First-principles data

In2Ga2SSe3 (#156), Co_In (next to 1 Ga and 3 Se), 1 in 8
functional: PET-OMat-S+D3(BJ) (machine-learned potential)
substitution energy: 1.9 eV

Ag2CuSb(010) slab (#31), 10.3 Å film
functional: PBEsol
mean distance to the nearest neighbour: 2.738 Å
distance between the film's outermost nuclei: 8.725 Å
shortest distance between two atoms: 2.656 Å

LaYSe2 (#123)
functional: PET-OMAD-S (machine-learned potential)
volume: 25 Å³ per atom

Sb2Se2Te (#160), V_Sb^0 (next to 3 Se and 3 Te), 35-atom cell
functional: optB88-vdW
theoretical gap between filled and empty levels: 0.000 eV

ScGaO3 (C2/m), (100) surface, 6.3 Å film
functional: PBEsol
ionization energy: 6.7 eV

AsP(11-20) slab (#160), 12.7 Å film
functional: PBEsol
surface energy: 0.7 J/m²

AlIn3C2O2 (#156)
functional: SevenNet-0 (machine-learned potential)
remark: doubtful: the cell and its end members may not have kept one structure
energy of mixing from In2CO and Al2CO in the P3m1 structure: 110.2 meV/atom

CdAl2SO3 (#166), In_Cd, 1 in 4
functional: r²SCAN
lattice constant a: 6.295 Å
lattice constant c: 15.22 Å
mean distance from the doped site to its 4 nearest neighbours: 2.232 Å
change in volume per atom: 0.702 %

Sb2Te3 (antimony(III) telluride) (#71), (100) surface plane, 8.6 Å film
functional: MACE-MPA-0 (machine-learned potential)
surface energy: 0.2 J/m²

Mn3Co3Pt2 (#99), Au_Pt (next to 8 Co and 4 Mn), 25% Au
functional: PBE
remark: not the ground state
lattice constant a: 3.823 Å
lattice constant c: 7.417 Å
mean distance from the doped site to its 12 nearest neighbours: 2.667 Å
change in volume per atom: 1.397 %

HfZr7C5N3 (Cm)
functional: PET-OMat-S (machine-learned potential)
transverse speed of sound in a polycrystal: 4.638 km/s
elastic Debye temperature: 655.1 K

Li8Se3S (Pm-3m)
functional: PBE+D3(BJ)
hole mass (harmonic mean over directions): 0.601 m_e

SrPtAs (P63/mmc), (11-20) surface, 4.3 Å film
functional: revPBE
theoretical band gap: 0.0 eV
experimental value: bulk SrPtAs (P63/mmc): band gap 0 eV (a metal, no gap)

Ru2Br3I3 (#38)
functional: rev-vdW-DF2
remark: doubtful
density of states within about 0.4 eV of the Fermi level: 0.649 states/eV per atom

MgZn3S4 (#31)
functional: PBEsol
lattice constant a: 3.832 Å
lattice constant b: 13.38 Å
lattice constant c: 6.249 Å
density: 3.616 g/cm³
mean distance to the nearest neighbour: 2.334 Å
shortest distance between two atoms: 2.321 Å

WMoGeSi3 (#99), Si_Ge^0, 24-atom cell, from the pure elements
functional: MACE-MPA-0 (machine-learned potential)
formation energy: -0.6 eV

PtCuAl3 (#156), Ag_Pt, under +2% of biaxial strain in the (0001) plane, 1 in 9
functional: PBE
substitution energy: 2.7 eV

Ag (silver), (111) surface plane, 12.0 Å film
functional: RPBE+D3
work function: 4.3 eV
experimental value: work function 4.46 eV (single crystal, (111) face)

Ta3V (P2/m), under -0.8% of biaxial strain in the (001) plane ({211} on the underlying cubic axes)
functional: PBEsol
density of states within about 0.4 eV of the Fermi level: 1.383 states/eV per atom

PtGe2 (Pnnm), (100) surface, 14.6 Å film
functional: BLYP
theoretical band gap: 0.0 eV
experimental value: bulk PtGe2 (Pnnm): band gap 0 eV (metallic, no gap)

rhombohedral tricalcium silicate (#160), N_O (site 1 of 9), 1 in 15
functional: optB88-vdW
net spin moment of the cell: 1.001 μB
largest spin moment on one atom: 0.425 μB

Sc3CuAu2Si3 (#38)
functional: PET-OMAD-S (machine-learned potential)
volume: 16 Å³ per atom

Au3Ag3Sn2 (#38), V_Au^0 (site 1 of 2), 32-atom cell
functional: PBE
mean outward shift of the defect site's first shell of neighbours: -0.057 Å
largest shift of a host atom: 0.084 Å

AlPb2TaO6 (Pmm2), neutral O vacancy (site 4 of 5), 40-atom cell, from the pure elements
functional: PBE
remark: doubtful: it includes the strain energy of another functional's geometry
formation energy: 5.6 eV

Sr4Al3GaSi4H4 (#156)
functional: PET-OMat-S (machine-learned potential)
volume: 19 Å³ per atom

HfZr4N5 (#71)
functional: PET-OMAD-S (machine-learned potential)
volume: 12 Å³ per atom

GeBiSbSe4, Sn_Sb in a sheet, 1 in 4
functional: LDA
remark: doubtful
work function: 5.5 eV

In3GaSe4 (#6), 2D slab, 1 layer
functional: PBE+D3(BJ)
electron effective mass: 0.18 electron masses

Pb2ZrSnO6 (Pmm2)
functional: PBEsol
volume: 14 Å³ per atom

HfZrO4 (P21/m), (010) surface, 7.2 Å film
functional: SevenNet-l3i5 (machine-learned potential)
surface energy: 0.9 J/m²

Ga2Al3As2Sb3(010) slab (#8), 6.4 Å film
functional: PW91
remark: doubtful: it includes the strain energy of another functional's geometry
surface energy: 0.6 J/m²

rock salt zirconium carbide(110) slab, 8.3 Å film
functional: PBE
work function: 3.5 eV
experimental value: ZrC (Fm-3m): work function 3.8 eV